First-principles data

Crystal  Symmetry  Case  lab value  Theory  Remark  Result
CaYSe2  R-3m  +4.5% biaxial strain in the (0001) plane  -  HSE  -  N(E) within ~0.2 eV of E_F 0.382 states/eV per atom; mean carrier speed at the Fermi energy 6.138 10⁵ m/s
Mg3HgS4  P-43m  -  -  LC-ωPBE  -  calculated bandgap 8.03 eV
V2MoNi intermetallic  P4/mmm  -  -  GGA-PBEsol  -  formation enthalpy -0.08 eV per atom
bcc tin  -  -  Sn (I41/amd): volume = 27.06 Å³/atom (298 K, diffraction)  HSE  -  mean atomic volume 26.7 Å^3/atom
Ge3Si4C3  Cm  at 4 GPa  -  r2SCAN+rVV10  doubtful: the k-mesh, or the interpolation on it, may be too coarse  N(E) within ~0.2 eV of E_F 0.085 states/eV per atom
AuAg5 intermetallic  C2/m  at 16 GPa  -  GGA-PBEsol  -  calculated bandgap 0.00 eV
AuCu intermetallic  Pm-3m  +2.4% biaxial strain in the (001) plane  unstrained AuCu (P4/mmm): volume = 14.39 Å³/atom (diffraction)  SG4  -  mean atomic volume 14.2 Å^3/atom
Sc2Ir4SnGe (scandium iridium tin germanide)  P4/nmm  -  -  HSE  -  calculated bandgap 0.00 eV
ZnCdMnNbO6  P1  spins alternating (010) planes  -  r2SCAN+rVV10  doubtful: it includes the strain energy of another functional's geometry  ΔE vs. FM start -4.40 meV per Mn atom
WCo3Si5 (tungsten cobalt silicide)  I-4m2  -  -  r²SCAN  -  calculated density 7.036 g/cc; mean nearest-neighbour distance 2.326 Å; lattice parameter a 3.805 Å; c lattice constant 16.33 Å; average distance from the W site to its 4 nearest neighbors 2.342 Å
Fe4Zr5Si3 (iron zirconium silicide)  C2  -  -  MACE-MPA-0 (machine-learned potential)  -  mean atomic volume 17.9 Å^3/atom
InAl4PAs4  R3m  -  -  GGA-PBEsol  -  lowest optical-branch frequency at the BZ center (negative for an imaginary mode) 38.11 1/cm
Pb2Mg2SSe3  P4mm  at 6 GPa  -  M06-HF  -  calculated bandgap 5.78 eV
In2Al5P3Sb4  R3m  -  -  HSE  doubtful: it includes the strain energy of another functional's geometry  formation enthalpy -0.32 eV per atom
SbBiTe3  C2/m  -  -  HSE06+D3(BJ)  doubtful: it includes the strain energy of another functional's geometry  formation enthalpy -0.14 eV per atom
NaBaAgHfS4  I-4  -  -  HSE  -  mean atomic volume 26.0 Å^3/atom